Computed values

Q: What does PBE give for tetragonal Hg1 I4 Li2 (space group P-42m, tetragonal)?
A: The static relative permittivity is 7.5.

Task: estimate the HSE06@PBE result for the (010) surface of monoclinic B1 Rb1 Se3 (space group P2_1/c, monoclinic) (18.4 Å thick).
Answer: ionization potential (IP) 4.36 eV

Task: estimate the PBE result for a (010) film of CoCuSi2 (about 12 Å thick (on the ordered crystal's own axes), with Li for the outermost Cu).
Answer: mean density of states in a window of roughly ±0.2 eV centred on EF 0.428 states/eV per atom

Task: estimate the PBEsol result for the (110) surface of tetragonal Cl3 H1 Rb4 (space group P4/mmm, tetragonal) (16.1 Å thick).
Answer: electron affinity χ 0.94 eV

Task: estimate the HSE06 result for tetragonal perovskite PbVO3.
Answer: largest atomic spin magnetic moment 0.718 μB

Task: estimate the optB88-vdW result for a neutral P vacancy (site 1 of 2) in Ti5CP4 (space group C2/m) (30-atom cell, from the pure elements) (remark: doubtful: it includes the strain energy of another functional's geometry).
Answer: energy of formation 1.65 eV

Task: estimate the SevenNet-l3i5 (machine-learned potential) result for a neutral F interstitial in K2TiF6 (space group P-3m1) (27-atom cell, from the pure elements).
Answer: energy of formation 0.41 eV

Task: estimate the PW91 result for the point defect Cu_Ni in rhombohedral Ni1 O1 (space group R-3m, rhombohedral) (substitution level 1/14).
Answer: M_tot per cell 1 μB and largest atomic spin magnetic moment 1.324 μB

Q: What does LDA give for a neutral Cu vacancy (site 2 of 3) in AuCu3Sn4 (space group C2) (32-atom cell)?
A: The mean density of states in a window of roughly ±0.4 eV centred on EF is 0.338 states/eV per atom.

Q: What does MACE-MPA-0 (machine-learned potential) give for a neutral Cu vacancy (site 1 of 2) in ScCu3In2O6 (space group C2/m) (36-atom cell, from the pure elements)?
A: The energy of formation is 0.74 eV.

Q: What does PBE+D3(BJ) give for SiP2 (space group Pbam)?
A: The cell length a is 9.450 Å, the b is 13.85 Å, the unit-cell edge length c is 3.454 Å, the density ρ is 2.645 g/cm³, the mean NN distance is 2.259 Å and the average interlayer spacing is 6.927 Å.
In experiments on it, a = 10.08, b = 13.98, c = 3.436 Å (on the paper's own axes).

Task: estimate the PBEsol result for the neutral point defect V_S in wurtzite CdS (supercell of 36 atoms).
Answer: mean outward NN displacement Δr around the defect -0.404 Å and displacement d_max of the most displaced host atom 0.633 Å